Calculated properties

[revPBE] NaLaTi2O6 (Fm-3m): calculated band gap = 1.90 eV
[MACE-MPA-0 (machine-learned potential)] SrCuOSe (Cmcm) (remark: without LO-TO splitting): highest zone-center phonon frequency = 477 cm⁻¹
[DFT-PBE] CoCuSn₂ (P3̄m1), biaxially strained by -0.8% in the (112̄0) plane: volume = 18.4 Å³ per atom
[DFT-PBE] HfO2 (P42/nmc), +0.5% uniaxial strain along [001]: lowest optical phonon at the zone centre (negative if imaginary) = 36.26 cm⁻¹, mean electronic relative permittivity = 5.013 [experimental value: unstrained HfO2 (phase not stated): electronic permittivity = 4 (from refractive index squared)]
[DFT-r2SCAN] rock-salt tin antimonide (Fm3̄m), [001] axis strained uniaxially by -0.5%: volume = 28.8 Å³ per atom [experimental value: unstrained SnSb (Fm-3m): volume = 28.79 Å³/atom (diffraction)]
[CHGNet 0.3.0 (machine-learned potential)] FePt2Cu (Pmmm), +1% uniaxial strain along [010]: volume = 14.0 Å³ per atom
[DFT (LDA)] ZrGeO₄ (zirconium germanate) (I4̄m2): lowest optical phonon at the zone centre (negative if imaginary) = 160.9 cm⁻¹, mean electronic relative permittivity = 4.379, long-wavelength refractive index (mean over directions) = 2.093, birefringence (extraordinary less ordinary index) = 0.023
[DFT (LDA)] Pt₂Al₃ (P3̄m1), pressure: 12 GPa: volume = 14.7 Å³ per atom
[GFN1-xTB (tight binding)] ordered Sn₀.₂₅Si₀.₇₅C (P4̄3m), biaxially strained by -1% in the (111) plane (remark: doubtful): hole mass (harmonic mean over directions) = 1.069 m_e
[CHGNet 0.3.0 (machine-learned potential)] NaZnF3 (Pnma), -3% biaxial strain in the (001) plane: volume = 11.9 Å³ per atom [experimental value: unstrained NaZnF3 (Pnma): volume = 11.72 Å³/atom (293 K, diffraction)]
[DFT-HSE06] K₃P (potassium phosphide) (P6₃/mmc): calculated smallest direct gap = 1.037 eV
[DFT-PBEsol] Ge8Se3Te5 (Cm): calculated smallest direct gap = 0.277 eV
[r2SCAN+rVV10] CuO (cupric oxide) (Cmce), +2.4% biaxial strain parallel to (001), zero out-of-plane strain: mean distance to the nearest neighbour = 1.962 Å, shortest distance from O to its first shell of neighbours = 1.962 Å, longest distance from O to its first shell of neighbours = 2.004 Å
[DFT-PBEsol] Cs2AgYCl6 (Fm-3m), +4.5% uniaxial strain along [001]: mean electron effective mass = 0.38 electron masses
[MACE-MPA-0 (machine-learned potential)] Cd₄Zn₂SSe₅ (P3m1), biaxially strained by -1% in the (0001) plane: energy relative to the unstrained cell = 1.452 meV/atom, mean in-plane stress, positive in tension = -0.864 GPa
[DFT-PBE] Mg₃CdZn₂O₆ (Cm), biaxially strained by +1% in the (001) plane: mean electron effective mass = 0.25 electron masses